| Crystal | Space group | System | Method | Remark | Result | observed |
|---|---|---|---|---|---|---|
| GeBi$_{2}$STe$_{3}$ | - | free-standing 2D crystal | HSE06 | - | computed E$_{g}$ 0.64 eV | - |
| Cd3BeS3Se | P3m1 | - | PBE | - | ΔE$_{f}$ -0.58 eV atom⁻¹ | - |
| FeNiP2Br2 | Pm | -3.6% biaxial strain in the (001) plane, other dimensions held | PBEsol | - | average nearest-neighbor distance 2.228 Å; shortest P–neighbor distance in the first coordination shell 2.121 Å; first-shell P bond distance (max.) 2.183 Å | - |
| MgCdS2 | P3m1 | at 8 GPa | HSE06 | - | computed direct band gap 3.552 eV | - |
| AlNbAs$_{2}$Cl$_{2}$ | P2/m | using the AlNbAs$_{2}$Br$_{2}$ cell parameters | LDA | - | N(E) within ~0.2 eV of E$_{F}$ 0.500 states/eV per atom | - |
| Ge$_{5}$S$_{2}$Se$_{3}$ | C2/m | under 1 GPa pressure | r2SCAN | - | computed E$_{g}$ 0.00 eV | - |
| HfZrV2Si4 | Pm | on the lattice of HfZrTi2Si4 | r2SCAN | - | N(E) within ~0.2 eV of E$_{F}$ 0.586 states/eV per atom | - |
| CuCdZn2O4 | Amm2 | - | PBE | - | magnetic moment 0.11 μ_B/atom | - |
| ScTaGa$_{2}$ | Pmmm | - | PBEsol | - | calculated density 9.025 g/cm³; average nearest-neighbor distance 2.810 Å; unit cell dimension a 2.907 Å; b 3.950 Å; unit-cell edge length c 5.854 Å; Ta-site bond length averaged over the 12 nearest neighbours 2.849 Å | - |
| AuCl | P4$_{2}$/ncm | - | PBE0 | - | computed E$_{g}$ 3.49 eV | - |
| calcite-type InBO$_{3}$ | - | - | r2SCAN | - | ΔE$_{f}$ -2.29 eV atom⁻¹ | - |
| ScAlO3 | R3c | +3% biaxial strain in the (0001) plane | PBEsol | - | energy relative to the unstrained structure 24.55 meV/atom; mean biaxial stress (tension positive) 13.31 GPa | - |
| SnGe | R3m | biaxial ε$_{∥}$ = +1.6%, (0001) plane | MACE-MPA-0 (machine-learned potential) | - | average volume per atom 29.8 Å^3/atom | - |
| CdF2 | - | sheet, +1.6% uniaxial strain along a shortest lattice vector | r2SCAN | - | lowest zone-centre optic mode frequency (negative when imaginary) 253.5 cm^-1 | - |
| marcasite-type RuAs2 | Pnnm | +1.5% uniaxial strain along [010] | PBE+SOC | - | average volume per atom 17.3 Å^3/atom | unstrained RuAs2 (Pnnm): volume = 16.61 Å³/atom (diffraction) |
| BiRuO$_{3}$ | R3c | - | MACE-MPA-0 (machine-learned potential) | - | average volume per atom 12.8 Å^3/atom | - |
| Ir$_{3}$NiGe$_{2}$Si$_{2}$ | Pm | - | PBEsol | - | computed E$_{g}$ 0.00 eV | - |
| HfGe$_{2}$TiO$_{8}$ | C2/m | (010) in-plane biaxial strain of +2%, no out-of-plane cell relaxation | PET-OMat-S (machine-learned potential) | - | energy relative to the unstrained structure 10.49 meV/atom; mean biaxial stress (tension positive) 7.322 GPa | - |
| SnGeC$_{14}$ | Amm2 | - | PBE | - | reciprocal of the direction-averaged inverse hole effective mass 0.413 m₀ | - |
| SrMgOS | R3m | under 12 GPa pressure | PBEsol | doubtful | electron effective mass m* 0.35 m₀ | - |
| Ti$_{2}$MnFe | P4/mmm | - | PBEsol | - | N(E) within ~0.2 eV of E$_{F}$ 0.644 states/eV per atom; mean Fermi velocity ⟨v$_{F}$⟩ 3.841 10⁵ m/s; spin polarisation of the electronic states near the Fermi level -34.59 %; largest on-site spin moment 0.626 Bohr magnetons | - |
| BaSrMnSnO$_{6}$ | P3m1 | - | PBEsol | - | largest on-site spin moment 2.474 Bohr magnetons | - |
| La2Cu2Mg | P4/mbm | - | r2SCAN | - | computed E$_{g}$ 0.00 eV | - |
| B2 CoAl | - | under 12 GPa pressure | r2SCAN | - | computed E$_{g}$ 0.00 eV | CoAl (Pm-3m) at ambient pressure: band gap = 0 eV (metallic, no gap) |